DFT results

Formula	Symmetry	Method	Result	observed
ScOCl (scandium oxychloride)	Pmmn, no. 59	r²SCAN	enthalpy of formation -3.27 eV/atom	formation enthalpy -957.3 kJ/mol, or -3.307 eV/atom (298 K)
tetragonal silicon disulfide	-	r²SCAN	highest Γ-point phonon frequency without LO–TO splitting 546 cm⁻¹; dominant Raman peak position (120–400 cm⁻¹ window) 315 cm⁻¹; Raman scattering efficiency of the strongest peak in the 120–400 cm⁻¹ range 852.2 10⁻⁹ per cm and steradian; differential Raman cross-section per unit volume summed over all non-LO lines between 120 and 400 cm⁻¹ 1250.5 10⁻⁹ per cm and steradian; Raman area ratio A_peak/A_total (strongest peak within 120–400 cm⁻¹ over full spectrum) 66 %	SiS2 (bulk chain structure of edge-sharing tetrahedra, Ibam): highest zone-centre phonon 630 cm⁻¹ (Raman)
Ba₃Ga₃SbSi₂O₁₄	P321, no. 150	r2SCAN, of the electrons alone, at long wavelengths	refraction index 1.791; optical birefringence 0.018	-
Bi2O2BrCl3	Cm	r²SCAN	calculated density 5.78 g/cm³; energy relative to competing phases 26 meV/atom; cohesive energy per atom 2.99 eV/atom	-